Computed values

* monoclinic Pt₃Ag₂(0 0 1) surface (space group No. 12), 13.5 Å slab: DFT (PBEsol) work function 4.54 eV
* TiNbSi4 (space group Pmma), (100) surface, 5.4 Å film: DFT (r2SCAN) work function 4.60 eV
* graphite (C) (space group No. 194), 2D form, 1-layer slab: MS2 (remark: doubtful) work function 4.04 eV [lab value: C (graphene, P63/mmc): work function = 4.5 eV (monolayer, UPS)]
* SbNbSe4 (space group P2/m), sheet, 3 layers: DFT-LDA work function 5.57 eV